MgTaN2, (110) film, about 9 Å thick ({100} on the underlying cubic axes), with Ca for the outermost Mg
functional: WC
calculated electronic band gap: 0.00 eV

paraguanajuatite (Bi$_2$Se$_3$), 2D form, 1 monolayer
functional: PBE+D3
calculated electronic band gap: 0.93 eV
observed: Bi2Se3 (tetradymite-type layered, R-3m): optical gap = 0.63 eV (few layers, film, 3 layers, optical absorption)

RuC2 (Pmmn)
functional: r²SCAN+rVV10
calculated electronic band gap: 0.00 eV

tetragonal BaFe2As2 (I4/mmm), (100) surface, 9.8 Å film
functional: r²SCAN+rVV10
remark: doubtful
calculated electronic band gap: 0.00 eV
observed: bulk BaFe2As2 (phase not stated): band gap = 0 eV (a metal, no gap)

InAl2Ga3N6 (Cm)
functional: GGA-PBE
calculated electronic band gap: 1.76 eV

(11$\bar{2}$0)-oriented HgGeSb$_2$ surface (R3m, rhombohedral), slab thickness = 4.5 Å
functional: GGA-PBEsol
calculated electronic band gap: 0.43 eV

HfZrO$_4$ (P2$_1$/m, monoclinic)
functional: HSE06@PBE
calculated electronic band gap: 6.25 eV

Cd$_3$SeTe$_2$ (Imm2, orthorhombic)
functional: HSE06@PBE
calculated electronic band gap: 1.33 eV

GaS (R$\bar{3}$m, rhombohedral), 2D form, 1 monolayer
functional: rev-vdW-DF2
calculated electronic band gap: 2.39 eV
observed: GaS (3-layer polytype, R-3m): band gap = 2.55 eV (film, room-temperature photoluminescence)

Ta, thin (111)-oriented layer, thickness ≈ 13 Å, Au substituted for the outermost Ta
functional: DFT-LDA
calculated electronic band gap: 0.00 eV

TiSi2O6 (C222)
functional: GGA-PBEsol
calculated electronic band gap: 4.10 eV

(010)-oriented SnGeSTe surface (Cm, monoclinic), slab thickness = 4.2 Å
functional: HSE06@PBE
calculated electronic band gap: 1.70 eV

HfPt$_3$Se$_8$ (P2/m, monoclinic), 2D form, 2-layer
functional: PBE+D3(BJ)
calculated electronic band gap: 0.31 eV

CsY, (10-10) film, about 8 Å thick
functional: r2SCAN meta-GGA
calculated electronic band gap: 0.00 eV

Al$_3$InSb$_3$As (R3m, rhombohedral)
functional: r2SCAN meta-GGA
calculated electronic band gap: 0.89 eV

La$_6$In$_8$ICl (I4/m, tetragonal)
functional: WC
calculated electronic band gap: 0.00 eV